GaCuAu4 [Cmmm, No. 65] / DFT-PBEsol / volume 15.7 A^3/atom
Zr5Se6Te4 [P-3m1], -0.5% biaxial strain in the (0001) plane / rVV10 / volume 27.9 A^3/atom
SnZrPtSe6 [P312, No. 149] / rev-vdW-DF2 / volume 25.4 A^3/atom
MgMoN2 [P63/mmc], -1.5% biaxial strain in the (0001) plane / CHGNet 0.3.0+D3(BJ) (machine-learned potential) / volume 9.5 A^3/atom [experimental value: unstrained MgMoN2 (P63/mmc): volume 9.68 Å³/atom (298 K, diffraction)]
GaCdAg6 [P4/mmm, No. 123] / DFT-PBEsol / volume 16.9 A^3/atom
Ir4MnCe2As3 [P-4m2, No. 115] / MACE-MPA-0 (machine-learned potential) (remark: not the ground state) / volume 18.1 A^3/atom
TFE [P2_1/c, No. 14], at 6 gigapascals / BLYP+D3(BJ) / volume 10.0 A^3/atom
GaIn5Co8Cr2 [I4/mmm, No. 139] / DFT-PBEsol / volume 13.3 A^3/atom
NbCu2 [Fd-3m] / DFT (LDA) (remark: doubtful) / volume 13.1 A^3/atom
InCa2 [Pnma, No. 62], +2% (001) biaxial strain / optB88-vdW / volume 32.3 A^3/atom [experimental value: unstrained InCa2 (Pnma): volume 32.53 Å³/atom (diffraction)]
C14H14N4Se4 [P-1, No. 2] / rVV10 / volume 11.6 A^3/atom
Pb3S2Te [P-3m1, No. 164], ordering with P3m1 symmetry, 17% of pairs unlike / DFT-PBEsol / volume 28.0 A^3/atom
Ba6Bi3N2 [I4/mmm], -2% uniaxial strain along [110] / PET-MAD-S 1.6 (machine-learned potential) / volume 37.1 A^3/atom
H8As2ClF [F-43m, No. 216] / hybrid DFT (HSE06) / volume 11.9 A^3/atom
Ga4AsSb3 [I-42m, No. 121] / DFT-PBEsol / volume 27.1 A^3/atom
FePt6Cu [P4/mmm] / hybrid DFT (HSE06) (remark: doubtful) / volume 14.5 A^3/atom
PtNi3Ca8 [Pm, No. 6], -2.4% uniaxial strain parallel to [001] / PET-MAD-S 1.6 (machine-learned potential) / volume 29.1 A^3/atom
carbon disulfide [P4_2/mnm, No. 136], +0.75% (001) biaxial strain / r2SCAN+D3(BJ) / volume 27.1 A^3/atom
Zr4TaN4 [I4/m] / DFT (r2SCAN) / volume 13.0 A^3/atom
WYN3 [C2/c, No. 15], at 2.5 gigapascals / MACE-MPA-0+D3(BJ) (machine-learned potential) / volume 14.4 A^3/atom
Y5PAs4 [Immm, No. 71], +2.4% (001) biaxial strain / PET-OMat-S (machine-learned potential) / volume 25.2 A^3/atom
Rb3CsP2Br10 [Pmm2, No. 25], at 0.5 gigapascals / DFT-PBEsol / volume 33.8 A^3/atom
TaVCo2 [P21/m] / DFT-PBEsol / volume 12.8 A^3/atom
Ag3Pt5 [Amm2, No. 38], +0.5% (001) biaxial strain / EAM (force field) / volume 15.3 A^3/atom
Zn3BeSe4 [P-43m, No. 215], +3% uniaxial strain parallel to [001] / DFT (r2SCAN) / volume 21.5 A^3/atom
Hf2Mo3Fe [R-3m] / DFT-PBEsol / volume 16.5 A^3/atom
InZn2AgSc4 [R-3m, No. 166] / SOGGA / volume 19.3 A^3/atom
PbSn2ZnSe4 [P4mm] / DFT-PBEsol / volume 25.2 A^3/atom
Ga4BP5 [R3m, No. 160] / DFT (r2SCAN) / volume 18.5 A^3/atom
Ni4PtFe3 [C2/m, No. 12], -4.5% (010) biaxial strain / PET-OMat-S (machine-learned potential) / volume 11.0 A^3/atom
Au2NbSe [R-3m] / hybrid DFT (HSE06) / volume 20.4 A^3/atom
W7V [P4/mmm, No. 123] / HSE12 / volume 15.4 A^3/atom